Simulation summary

r2SCAN gives KAg3Bi3AuCr16O56 in I4, tetragonal a calculated band gap E_g of 0.96 eV.
r2SCAN gives KZnH3 in C2/c, monoclinic a D_calc of 2.06 g/cm3, an energy relative to competing phases of 6 meV per atom and a cohesive energy (E_coh) of 2.10 eV/atom.
r2SCAN gives the (100) surface of Zr2Ru3OsSi2 in Pn-3m a surface energy per unit area of 2.58 J/m^2.
r2SCAN predicts that Th3ZrO8 in Pm-3m, cubic has a D_calc of 9.23 g/cm3, an energy relative to competing phases of 87 meV per atom and a cohesive energy (E_coh) of 7.85 eV/atom.
r2SCAN+rVV10 gives a (112)-oriented surface of TlInTeO6 in Cmmm, orthorhombic a surface energy per unit area of 1.26 J/m^2.
r2SCAN predicts that CsV4O10 in C2/m, monoclinic has a D_calc of 3.83 g/cm3, an energy relative to competing phases of 10 meV per atom, a cohesive energy (E_coh) of 5.74 eV/atom and a density of states at the Fermi level of 0.15 per eV per atom.
r2SCAN gives LaThSc2Ge2 in P4/mmm, tetragonal a formation energy per atom of -0.76 eV/atom.
RPBE predicts that the (0001) surface of Ac2Pd6Si in P-3m1 (remark: on (0001), C next to Pd, O to Ac and Pd) has a DFT-RPBE CO2 dissociation barrier relative to the adsorbed molecule of 1.78 eV, a DFT-RPBE CO2 dissociation barrier starting from the gas-phase molecule of 1.47 eV, a DFT-RPBE energy of side-by-side CO2 dissociation products of 1.06 eV and a RPBE transition-state energy for CO2 dissociation of 1.47 eV.
r2SCAN predicts that a (101)-oriented surface of TlIn18Sb5S36 in Pm, monoclinic has a surface energy per unit area of 0.14 J/m^2.
r2SCAN predicts that a (100)-oriented surface of rock-salt LaP in Fm-3m, cubic has an ionization energy of 3.83 eV.
HSE06 gives Mg3B2N4 in P2/c, monoclinic a calculated lowest direct bandgap of 3.92 eV, a D_calc of 1.91 g/cm3 and an energy relative to competing phases of 96 meV per atom.
r2SCAN predicts that Ca4PtO6 in R-3c, rhombohedral has an average volume per atom of 12.8 Å³/atom. In the lab, it shows a volume of 12.87 Å³/atom (296 K, diffraction).
HSEsol predicts that Pb31PtSe32 in P4/mmm, tetragonal has a formation energy per atom of -0.56 eV/atom.
HSE06 gives HgZn2O3 in Fdd2, orthorhombic a calculated lowest direct bandgap of 0.91 eV, a calculated band gap in the presence of spin-orbit coupling of 0.86 eV, a D_calc of 7.75 g/cm3 and an energy relative to competing phases of 86 meV per atom.
r2SCAN+rVV10 gives MgZn3Ga2Sb2N8 in P1, triclinic a magnetic moment per atom of 0.00 μ_B/atom.
r2SCAN gives MgSi2B12 in Cmc21, orthorhombic a formation energy per atom of -0.11 eV/atom.
r2SCAN+rVV10 gives EuHg6P16Se in P1, triclinic a calculated band gap E_g of 0.00 eV.
r2SCAN predicts that LuCuMo2O8 in I-4, tetragonal has a formation energy per atom of -2.29 eV/atom.
r2SCAN+rVV10 predicts that a (001)-oriented surface of α-NbO(PO4) has an ionisation energy I at the semilocal level of 9.36 eV and a semi-local DFT electron affinity (EA) of 5.59 eV.
r2SCAN predicts that the (001) surface of Mg5TeSe4 in I4/mmm has a surface energy per unit area of 0.25 J/m^2.
r2SCAN gives Rh2CoAl in Fm-3m, cubic a calculated band gap E_g of 0.00 eV.
r2SCAN gives ZnSc3InGa4TiO15 in C2/m, monoclinic a formation energy per atom of -2.70 eV/atom.
r2SCAN+rVV10 predicts that CaCdIn4Se4S4 in F-43m, cubic has an average volume per atom of 25.6 Å³/atom.
r2SCAN predicts that LiMg2AlS4 in Pmn21, orthorhombic has an average volume per atom of 21.3 Å³/atom.